Calculated properties

1. ordered NbSe0.5S1.5 in P-3m1: GGA-PBEsol theoretical energy band gap 0.00 eV
2. BaPtGe in P213: r²SCAN theoretical energy band gap 0.00 eV
3. Li2 Mg1 S2 in P-3m1: HSE theoretical energy band gap 4.63 eV
4. Ta6BeGe in Pm-3: r²SCAN theoretical energy band gap 0.00 eV
5. Be3 Co1 in P63/mmc: r²SCAN theoretical energy band gap 0.00 eV
6. Al1 Cu1 P4 Sn2 in I-4: DD-r2SCANH with spin-orbit coupling theoretical energy band gap 1.44 eV
7. Cs2Pt in P63/mmc: HSE theoretical energy band gap 2.57 eV
8. Cl2 I1 Li1 in R-3m: HSE theoretical energy band gap 1.72 eV
9. As2 Cu1 Li1 Sr2 in Pmmn: HSE theoretical energy band gap 1.19 eV
10. wurtzite ZnSe in P63mc: HSE theoretical energy band gap 2.38 eV; vs experimental value: band gap 2.8 eV (wurtzite, 0 K, direct)
11. F6 Lu1 Na3 in P21/c: r²SCAN theoretical energy band gap 7.10 eV
12. Ruddlesden-Popper Ca3Ti2O7: HSE theoretical energy band gap 4.06 eV; vs experimental value: band gap 3.94 eV (single crystal, 300 K, optical absorption)